Calculations on Eu2OCl2 in P-3m1 with PBE yield a crystal density of 4.98 g/cc, an energy relative to competing phases of 157 meV/atom, a cohesive energy per atom of 4.41 eV per atom and an electronic density of states at the Fermi level N(E_F) of 0.34 per eV per atom. With a Pourbaix diagram (r2SCAN, with tabulated energies of ions and oxides), we obtain for orthorhombic CsHgSbSe3 in Cmcm a maximum fraction of atoms other than O and H dissolved or released as gas at pH 7 between −0.7 and 0.7 V of 83 %, a volume of O-bearing solid corrosion products normalised to the parent volume where the parent is least stable in the −0.7 to 0.7 V window at pH 7 of 0.0 and a worst-case Pourbaix instability (pH = 7, E = −0.7 to 0.7 V) of 0.77 eV per atom. Calculations on Cs2EuMg2Te4 in Ima2 with PBE yield a crystal density of 4.21 g/cc, an energy relative to competing phases of -2 meV/atom and a cohesive energy per atom of 2.91 eV per atom. Calculations on monoclinic NaSbSe2 in P2/c with G₀W₀@r2SCAN (with r2SCAN's spin-orbit coupling added) yield a theoretical min. direct gap (G0W0, incl. SOC) of 1.45 eV and a theoretical G0W0+SOC direct–fundamental gap difference of 0.04 eV.